Calculated properties

Measurements on Sr3As4 (Fdd2) find a volume of 28.30 Å³/atom (diffraction). At the DFT-PBEsol level, Sr3As4 (Fdd2) shows an average volume per atom of 27.8 Å³ per atom.
According to MS2, rhombohedral ordered AlP<sub>0.5</sub>As<sub>0.5</sub> (R3m) (under uniaxial strain of +0.5% in the [0001] direction) has an average volume per atom of 21.8 Å³ per atom.
Experimentally, unstrained CsF (Fm-3m) has a volume of 27.11 Å³/atom (diffraction). According to PBEsol+D3, NaCl-type CsF ((001) plane strained biaxially by +3%) has an average volume per atom of 27.1 Å³ per atom.
At the DFT-PBE level, tetragonal LiLaTi<sub>2</sub>O<sub>6</sub> (I-42m) (pressure: 3 GPa) shows an average volume per atom of 11.3 Å³ per atom.
According to SevenNet-0 (machine-learned potential), trigonal NiAl<sub>2</sub> (P-3m1) has an average volume per atom of 13.8 Å³ per atom.
At the SevenNet-0 (machine-learned potential) level, rhombohedral CsLiNb<sub>2</sub>O<sub>6</sub> (R32) shows an average volume per atom of 13.6 Å³ per atom.
When Ti3Al (P63/mmc) is measured, the volume is 16.72 Å³/atom (300 K, diffraction). According to SevenNet-l3i5 (machine-learned potential), tetragonal Ti<sub>3</sub>Al (I4/mmm) has an average volume per atom of 16.7 Å³ per atom.
In the lab, LaIrSi3 (I4mm) shows a volume of 17.99 Å³/atom (diffraction). According to PET-MAD-S 1.6 (machine-learned potential), LaIrSi3 (I4mm) has an average volume per atom of 18.1 Å³ per atom.
At the DFT-PBE level, tetragonal GaBP<sub>2</sub> (P-4m2) shows an average volume per atom of 15.9 Å³ per atom.
In the lab, NaBS2 (R-3c) shows a volume of 20.65 Å³/atom (diffraction). At the vdW-DF level, NaBS2 (R3m) shows an average volume per atom of 19.1 Å³ per atom.
At the SevenNet-l3i5 (machine-learned potential) level, tetragonal RuNiSi<sub>4</sub> (P4/mmm) ((110) plane strained biaxially by -1.5%) (remark: doubtful: it relaxed to a cell whose proportions differ from the given one's by over 8%) shows an average volume per atom of 14.1 Å³ per atom.
Measurements on unstrained CdAs2O6 (P-31m) find a volume of 10.91 Å³/atom (293 K, diffraction). At the PET-OMAD-S (machine-learned potential) level, trigonal CdAs<sub>2</sub>O<sub>6</sub> (P-31m) ((0001) plane strained biaxially by +3%) shows an average volume per atom of 11.7 Å³ per atom.
At the PET-MAD-S 1.6 (machine-learned potential) level, tetragonal HfSnSe<sub>4</sub> (P4/mmm) (pressure: 1 GPa) shows an average volume per atom of 24.3 Å³ per atom.
At the PET-OMat-S (machine-learned potential) level, orthorhombic HgCdSeTe (Pmm2) shows an average volume per atom of 33.5 Å³ per atom.
According to DFT-r2SCAN, B2 CoAl ((110) plane strained biaxially by -0.5%) has an average volume per atom of 11.2 Å³ per atom.
At the DFT-PBEsol level, trigonal ordered ZnS<sub>0.625</sub>Se<sub>0.375</sub> (P3m1) ((0001) plane strained biaxially by -1%) shows an average volume per atom of 20.1 Å³ per atom.
According to PBEsol+D3, trigonal ordered ZnSe<sub>0.5</sub>Te<sub>0.5</sub> (P3m1) ((0001) plane strained biaxially by +3%) has an average volume per atom of 26.3 Å³ per atom.
According to DFT-PBEsol, trigonal Sc<sub>2</sub>InGaO<sub>6</sub> (P-3m1) ((0001) plane strained biaxially by +2%) has an average volume per atom of 12.5 Å³ per atom.
According to PET-MAD-S 1.6+D3(BJ) (machine-learned potential), Ba3ZrTi2O9 (Amm2) (+3% biaxial strain in the (100) plane) has an average volume per atom of 14.2 Å³ per atom.
At the DFT-PBE level, tetragonal Cd<sub>5</sub>S<sub>2</sub>SeTe<sub>2</sub> (I-4m2) (under uniaxial strain of +1.2% in the [001] direction) shows an average volume per atom of 30.8 Å³ per atom.
At the MACE-MPA-0 (machine-learned potential) level, In2ClI (P4/mmm) shows an average volume per atom of 39.6 Å³ per atom.
According to DFT-PBEsol, Pd2GeSi (P21) (-1.6% biaxial strain in the (001) plane) has an average volume per atom of 14.9 Å³ per atom.
According to PET-OMAD-S (machine-learned potential), trigonal TaNbCN (P3m1) ((0001) plane strained biaxially by +2.4%) (remark: doubtful: it relaxed to a cell whose proportions differ from the given one's by over 8%) has an average volume per atom of 13.5 Å³ per atom.
When In (I4/mmm) is measured, the volume is 25.49 Å³/atom (diffraction). At the DFT-r2SCAN level, bcc In shows an average volume per atom of 26.6 Å³ per atom.